We ran r²SCAN on AgMgGaF6 (space group P-31c) and found that its electronic permittivity is 2.20, its ionic permittivity is 3.37, its refractive index is 1.48, its birefringence is 0.008, its reflectance below the gap is 0.038 and its electronic polarisability is 8.21 Å³ per formula unit.
When sodium ozonide (NaO3) (space group #44) is calculated with r2SCAN and HSE06, the electronic permittivity is 2.32, the ionic permittivity is 2.13, the refractive index is 1.52, the birefringence is 0.416, the reflectance below the gap is 0.043 and the electronic polarisability is 3.77 Å³ per formula unit.
When Sr2GeS4 (space group #11) is calculated with HSE, the electronic permittivity is 4.52, the refractive index is 2.13, the birefringence is 0.013, the reflectance below the gap is 0.130 and the electronic polarisability is 22.4 Å³ per formula unit.
When Ba9Sc2Si6O24 (space group #148) is calculated with r²SCAN, the electronic permittivity is 3.35, the ionic permittivity is 11.8, the refractive index is 1.83, the birefringence is 0.012, the reflectance below the gap is 0.086 and the electronic polarisability is 64.9 Å³ per formula unit.
We ran r²SCAN on Cu2Ga2TeSe3 (space group #5) and found that its electronic permittivity is 10.2, its ionic permittivity is 2.35, its refractive index is 3.20, its birefringence is 0.050, its reflectance below the gap is 0.274 and its electronic polarisability is 33.4 Å³ per formula unit.
We ran HSE on CdAsP (space group #24) and found that its electronic permittivity is 10.3, its refractive index is 3.21, its birefringence is 0.404, its reflectance below the gap is 0.276 and its electronic polarisability is 12.9 Å³ per formula unit.
We ran r2SCAN+U and HSE06 on magnesium iron chromium oxide (MgFe3Cr8O16) (space group #115) and found that its electronic permittivity is 4.64, its ionic permittivity is 8.17, its refractive index is 2.15, its birefringence is 0.101, its reflectance below the gap is 0.134 and its electronic polarisability is 38.5 Å³ per formula unit.
We ran r²SCAN on silver tetracyanoborate (AgBC4N4) (space group #215) and found that its electronic permittivity is 2.44, its ionic permittivity is 0.69, its refractive index is 1.56, its birefringence is 0.000, its reflectance below the gap is 0.048 and its electronic polarisability is 14.6 Å³ per formula unit.
We ran r²SCAN on ZrTi2O6 (space group P1) and found that its electronic permittivity is 5.91, its ionic permittivity is 48.0, its refractive index is 2.43, its birefringence is 0.195, its reflectance below the gap is 0.174 and its electronic polarisability is 14.5 Å³ per formula unit.
We ran r²SCAN on calcium niobium oxide (Ca5Nb4O15) (space group #164) (remark: has imaginary modes) and found that its electronic permittivity is 4.64, its refractive index is 2.15, its birefringence is 0.114, its reflectance below the gap is 0.134, its electronic polarisability is 39.8 Å³ per formula unit and its highest polar longitudinal frequency is 913 cm-1.
We ran HSE on calcium cobalt niobium oxide (Ca3CoNb2O9) (space group #14) and found that its electronic permittivity is 4.38, its refractive index is 2.09, its birefringence is 0.022, its reflectance below the gap is 0.125 and its electronic polarisability is 22.7 Å³ per formula unit.
Experimentally, Mg3N2 (Ia-3) has a refractive index of 2.3 (film, at 886 nm, spectroscopic ellipsometry). We ran HSE on alpha-magnesium nitride and found that its electronic permittivity is 4.69, its refractive index is 2.17, its birefringence is 0.000, its reflectance below the gap is 0.136 and its electronic polarisability is 8.07 Å³ per formula unit.